DFT results

formula; space group; case; method; remark; result; lab value
Mn8Sn; I4/mmm; +1% uniaxial strain along [001]; optB86b-vdW; -; electronic density of states near the Fermi level (within about 0.2 eV) 1.211 states/eV per atom; -
Sc2BiS; R-3m; -; HSE06; -; cell volume per atom 21.7 A^3/atom; -
hexagonal Zr3Ti3Pb2; P-6m2, hexagonal; -; PBEsol; -; cell volume per atom 20.1 A^3/atom; -
L12 Pd3Pb; -; -; EAM (force field); -; cell volume per atom 18.2 A^3/atom; volume 16.16 Å³/atom (diffraction)
tetragonal SrMgCoGa2; P4/mmm, tetragonal; AFM, alternating (110) planes; r2SCAN; -; largest on-site spin moment 0.000 μ_B; -
CsRbAgAs; P21/m; -; MACE-MPA-0 (machine-learned potential); -; incompressibility 15 GPa; -
HgSb2SeSCl2; Cm; -; DD-RSH-CAM; doubtful: the step to a band edge, which was taken from another method's bands, may not hold here; calculated band-gap energy 1.81 eV; -
monoclinic Mo4S2Te3Se3; Pm, monoclinic; -; rVV10; -; cell volume per atom 22.5 A^3/atom; -
monoclinic SnHgSe2; Cm, monoclinic; -; PBEsol; -; "electronic density of states near the Fermi level (within about 0.2 eV) 0.224 states/eV per atom; mean magnitude of the group velocity on the Fermi surface 5.422 10⁵ m/s"; -
Zr3Nb3Ge2Si; P-62m; -; SevenNet-0 (machine-learned potential); -; cell volume per atom 18.5 A^3/atom; -
CdSn2Se3; I4/mmm; -; SCAN; -; ΔHf -0.43 eV atom⁻¹; -
L12 Mn3Ge; Pm-3m; +1.6% biaxial strain in the (111) plane; WC; -; "electronic density of states near the Fermi level (within about 0.2 eV) 1.150 states/eV per atom; mean magnitude of the group velocity on the Fermi surface 1.378 10⁵ m/s; spin polarization P close to the Fermi level -58.35 %; largest on-site spin moment 2.393 μ_B"; unstrained Mn3Ge (Pm-3m): ordered moment 0.87 μB (powder, for Mn, saturation magnetisation per Mn)
rhombohedral PdCuSn6; R-3, rhombohedral; same cell size and shape as PdAuSn6; r2SCAN; -; "mean nearest-neighbor separation 2.706 Å; mean distance between the copper site and the 6 closest atoms 2.703 Å"; -
wurtzite CdTe; P63mc; -; GW (G0W0@PBE); -; calculated band-gap energy 1.45 eV; CdTe (P63mc): band gap 1.47 eV (film, UV-Vis absorption)
Mn3Pt5; P4/mmm; -; r2SCAN; not the ground state; "elastic modulus C13 163.0 GPa; elastic modulus C33 249.3 GPa; elastic modulus C44 90.82 GPa; largest on-site spin moment 4.130 μ_B; Voigt-Reuss-Hill Poisson ratio ν_VRH 0.334; polycrystalline P-wave velocity 4.302 km/s"; -
tetragonal CuAl8; I4/mmm, tetragonal; -; HSE12s; -; lowest Γ-point phonon frequency excluding acoustic modes (imaginary reported as negative) 82.55 cm-1; -
Cs2ScI5; P4/mmm; -0.75% uniaxial strain along [001]; PBEsol; doubtful; hole effective mass (harmonic mean over directions) 0.787 m_e; -
cubic UNi4Zn; F-43m, cubic; +2.4% biaxial strain in (001), no Poisson relaxation; LDA+SOC; -; "electronic density of states near the Fermi level (within about 0.2 eV) 1.327 states/eV per atom; E(ε) − E(0) 19.46 meV/atom; mean in-plane stress σ∥ (positive = tensile) 9.499 GPa"; -
YO2; C2/m; -; PBEsol; -; ΔHf -3.09 eV atom⁻¹; -
orthorhombic BaCuZn2; Cmcm, orthorhombic; -; AM05; -; cell volume per atom 21.7 A^3/atom; -
CoPt6In; P4/mmm; +1% biaxial strain in the (001) plane, other dimensions held; MACE-MPA-0 (machine-learned potential); not the ground state; "E(ε) − E(0) 4.251 meV/atom; mean in-plane stress σ∥ (positive = tensile) 4.232 GPa"; -
cubic TiSiO4; F-43m, cubic; -; SevenNet-l3i5 (machine-learned potential); -; "polycrystalline P-wave velocity 8.629 km/s; transverse sound velocity vt of the polycrystalline aggregate 3.625 km/s; elastic-constant Debye temperature TD 442.5 K"; -
cubic CsNa2Bi; Fm-3m, cubic; same cell size and shape as CsNa2Sb; PBEsol; -; "G_Hill 12.40 GPa; aggregate Young's modulus Y (VRH) 31.16 GPa; elastic modulus C11 41.91 GPa; elastic modulus C12 11.05 GPa; elastic modulus C44 10.71 GPa"; -
orthorhombic Zr3AlTe; Cmcm, orthorhombic; -; HSE06; -; cell volume per atom 24.1 A^3/atom; -